Computed values

A substitutional Mo impurity at the Ti site (MoTi) in Ti<sub>2</sub>CrZn (P4/mmm, tetragonal) (1 out of 16) was studied in r2SCAN+SOC, where its substitution energy equals 0.26 eV.
Cd2SiO4 (Fddd) was studied in GW (G₀W₀@r2SCAN), where its theoretical band gap equals 3.31 eV.
The (001) surface plane of KNaZnSe<sub>2</sub> (C2/c, monoclinic) (10.8-Å-thick slab) was studied in HSE12s, where its ionization potential equals 5.23 eV.
Within HSE06, a substitutional Ga impurity at the Ge site (GaGe) in Zr<sub>2</sub>TiGeO<sub>8</sub> (I-4, tetragonal) (1 out of 4) (remark: doubtful: a hybrid seldom loses a moment, so this one has probably kept a false state from its start) is found to have a theoretical widest gap near the Fermi level of 4.735 eV, a theoretical gap between filled and empty levels of 0.000 eV, a net spin moment of the cell of 0.000 μB and a largest spin moment on one atom of 0.000 μB.
Ti substituting for V in ScVO4 (Cmcm) (1 in 6) was studied in vdW-DF-C09, where its net spin moment of the cell equals 1 μB and its largest spin moment on one atom equals 0.238 μB.
The (100) surface plane of HfSnGe<sub>2</sub>O<sub>8</sub> (Imm2, orthorhombic) (9.8-Å-thick slab) was studied in HISS, where its theoretical smallest direct gap equals 3.623 eV.
Within LDA, Ni<sub>7</sub>Si (Fm-3m, cubic) is found to have a density of states within about 0.4 eV of the Fermi level of 1.359 states/eV per atom, a spin polarisation near the Fermi level of -28.13 % and a largest spin moment on one atom of 0.468 μB.
The (001) surface plane of MgNiO<sub>3</sub> (Pnma, orthorhombic) (7.3-Å-thick slab) was studied in HSE06 (remark: doubtful: it includes the strain energy of another functional's geometry), where its surface energy equals 1.56 J/m².
The (110) surface plane of Ti<sub>3</sub>NSe (Cmcm, orthorhombic) (9.2-Å-thick slab) was studied in r2SCAN, where its mean distance to the nearest neighbour equals 2.132 Å, its distance between the film's outermost nuclei equals 8.477 Å and its shortest distance between two atoms equals 1.972 Å.
L12 TmIn<sub>3</sub> was studied in PBEsol, where its volume equals 23.7 Å³ per atom. In experiments on it, the volume is 23.72 Å³/atom (diffraction).
A neutral S vacancy (VS) (next to 2 Hf and 1 Mo) in SnHf<sub>2</sub>MoS<sub>8</sub> (C2/m, monoclinic) (supercell size: 24 atoms, reference: pure elements) was studied in LAK (remark: doubtful: it includes the strain energy of another functional's geometry), where its defect formation energy equals 1.86 eV.
The (101) surface plane of W<sub>4</sub>Rh<sub>5</sub>Zn (P4/mmm, tetragonal) (8.2-Å-thick slab) was studied in PBEsol, where its surface energy equals 3.18 J/m².
The (001) surface of SrOsO3 (C2/m) (8.2 Å film) was studied in r2SCAN, where its surface energy equals 0.95 J/m².
Neutral interstitial Sr (Sr<sub>i</sub>) in SrRh<sub>6</sub>Sn<sub>3</sub>As (P-6m2, hexagonal) (supercell of 33 atoms) was studied in MS0, where its density of states within about 0.4 eV of the Fermi level equals 0.399 states/eV per atom.
Within SCAN+rVV10, the (001) surface plane of Ag<sub>2</sub>Cu<sub>3</sub>Al (P2/m, monoclinic) (13.1-Å-thick slab) is found to have a density of states within about 0.2 eV of the Fermi level of 0.274 states/eV per atom.
Within HSE06, Zr substituting for Sc in CaMgScIn (F-43m) (1 in 8) is found to have a density of states within about 0.4 eV of the Fermi level of 0.508 states/eV per atom.
The (100) surface plane of SrMnNiAs<sub>2</sub> (I-4m2, tetragonal) (4.0-Å-thick slab) was studied in r2SCAN, where its largest spin moment on one atom equals 3.683 μB.
Within r2SCAN, a neutral Zn vacancy (VZn) (site 2 of 3) in Zn<sub>7</sub>Al (P-6m2, hexagonal) (supercell of 48 atoms) is found to have a density of states within about 0.4 eV of the Fermi level of 0.203 states/eV per atom.
Within HLE17, Ba<sub>3</sub>Mg<sub>2</sub> (P4/mmm, tetragonal) is found to have a density of states within about 0.2 eV of the Fermi level of 1.160 states/eV per atom.
A substitutional Zn impurity at the Al site (ZnAl) (next to 2 N) in Al<sub>3</sub>NP<sub>2</sub> (Imm2, orthorhombic) (1 out of 27) was studied in HSE06 (remark: doubtful: it includes the strain energy of another functional's geometry), where its substitution energy equals 1.81 eV.
Within PBEsol, a neutral Na vacancy (VNa) in ordered Rb<sub>0.5</sub>Na<sub>0.5</sub>MgBi (P4mm, tetragonal) (supercell size: 24 atoms, reference: pure elements) is found to have a defect formation energy of 1.24 eV.
Within PBEsol, Ti<sub>6</sub>GaC (R-3, rhombohedral) is found to have a density of states within about 0.4 eV of the Fermi level of 1.051 states/eV per atom.
Within optPBE-vdW, Zr5Cu3 (P4/mmm) is found to have a density of states within about 0.4 eV of the Fermi level of 0.859 states/eV per atom.
Within r2SCAN+SOC, a neutral Sb-on-Pt antisite defect (SbPt) (6-fold site) in CaPt<sub>7</sub>Sb<sub>2</sub>P<sub>2</sub> (I4/mmm, tetragonal) (supercell size: 24 atoms, reference: pure elements) (remark: doubtful: it includes the strain energy of another functional's geometry) is found to have a defect formation energy of 2.10 eV.